DFT results

According to BLYP, Rb2CuVS4 (space group Fddd, orthorhombic) has a volume per atom of 30 Å3/atom. In the lab, Rb2CuVS4 (Fddd) shows a volume of 26.55 Å³/atom (293 K, diffraction).
At the hybrid DFT (HSE06) level, rock-salt HfC (space group Fm-3m) shows a volume per atom of 12 Å3/atom.
According to vdW-DF2, Ba (space group Im-3m) has a volume per atom of 64 Å3/atom. Experiment gives Ba (Im-3m) a volume of 62.50 Å³/atom (5 K, diffraction).
At the HSEsol level, cerium hexaboride (CeB6) (space group Pm-3m, cubic) shows a volume per atom of 10 Å3/atom. In the lab, it shows a volume of 10.12 Å³/atom (165 K, diffraction).
According to r2SCAN0, InI (space group Cmcm) has a volume per atom of 38 Å3/atom. In experiments on it, the volume is 37.35 Å³/atom (diffraction).
At the OFR2 level, α-Cd3P2 (space group P42/nmc) shows a volume per atom of 23 Å3/atom. Experiment gives Cd3P2 (Pn-3m) a volume of 22.25 Å³/atom (diffraction).
According to MS2, calcite-type gallium borate has a volume per atom of 9 Å3/atom. Experiment gives it a volume of 8.53 Å³/atom (100 K, diffraction).
At the r2SCAN+D4 level, hexagonal tantalum disilicide shows a volume per atom of 14 Å3/atom. In the lab, TaSi2 (P6422) shows a volume of 14.47 Å³/atom (diffraction).